| Compound | Symmetry | experiment | Method | Volume per atom [A^3/atom] |
|---|---|---|---|---|
| Cu3Fe2O8 | R3m | - | r2SCAN | 10.5 |
| orthorhombic Bi₂BaO₄Cl | Cmmm | - | r2SCAN+rVV10 | 18.7 |
| tetragonal V₂ZrH₂ | I4̄ | - | PBE | 11.0 |
| half-Heusler SnCoTi | - | volume = 18.08 Å³/atom (diffraction) | PBE | 17.6 |